Simulation summary

compound, space group, experiment, method, remark, magnetic moment [μB per atom]
Nb, Im-3m, -, BLYP, -, 0.00
Heusler Co₂TiSi, -, "saturation moment per atom 0.49 μB (L2_1 Heusler, 5 K, SQUID magnetometry)", MS2, -, 0.50
full-Heusler Ru₂VSi, -, -, RPBE, in its own antiferromagnetic order, 0.00
Fe₂B₂O₅, P1̄, -, r2SCAN+D4, in its own antiferromagnetic order, 0.00
Heusler Co₂FeGa, -, saturation moment per atom 1.29 μB, revPBE, -, 1.26
tetragonal Mo₅Si₃, I4/mcm, -, vdW-DF-cx, -, 0.00
cubic Laves phase SmRh₂, -, "saturation moment per atom 0.11 μB (polycrystal, 2 K, vibrating sample magnetometry at 5 T)", revPBE+D3, 4f moments left out, 0.00
coulsonite (FeV₂O₄), -, "saturation moment per atom 0.279 μB (spinel, 4.2 K)", vdW-DF-cx, -, 0.00
cubic Laves phase GdAl₂, -, "saturation moment per atom 2.3 μB (MgCu2 type (C15), 0 K)", optB88-vdW, -, 2.45
CeSi, Pnma, "saturation moment per atom 0.875 μB (orthorhombic FeB-type, single crystal)", SCAN, -, 0.76
Mo₅Ge₃, P6₃/mcm, -, B3LYP, in its own antiferromagnetic order, 0.00
monoclinic CuF₂, P2₁/c, -, LAK, in its own antiferromagnetic order, 0.00